DFT results

Y3PdZn2 (space group P-3m1, #164)
functional: LDA
V/N: 20.7 Å^3/atom

two-layer pseudowollastonite (calcium metasilicate), +2.4% uniaxial strain along [001]
functional: r2SCAN
V/N: 13.3 Å^3/atom
experiment: unstrained CaSiO3 (C2/c): volume 13.27 Å³/atom (diffraction)